| compound | symmetry | case | method | remark | volume [Å³/atom] | experimental value |
|---|---|---|---|---|---|---|
| KLi6Sc | R-3m | - | PBEsol | - | 27.1 | - |
| Ta₄Ge₃C | P4̄3m | - | PBEsol | - | 21.1 | - |
| Sc₅Ge₃ | P6₃/mcm | - | PET-OMat-S (machine-learned potential) | - | 20.3 | - |
| ZrMo2Cr | P2/m | - | PBEsol | - | 15.5 | - |
| Ti5Cr2N7 | C2/m | C2/m order with 38% unlike pairs | SevenNet-0 (machine-learned potential) | - | 9.4 | - |
| NbSnSe₂Te₂ | P2/m | - | PBE | - | 29.2 | - |
| δ2-molybdenum mononitride | - | uniaxially strained by +2% along [11̄00] | PET-OMAD-S (machine-learned potential) | - | 9.9 | unstrained MoN (P63mc): volume = 10.01 Å³/atom (diffraction) |
| FeNi₂Ge | P4/mmm | under biaxial strain of -2% in the (001) plane | SevenNet-0 (machine-learned potential) | not the ground state | 11.5 | - |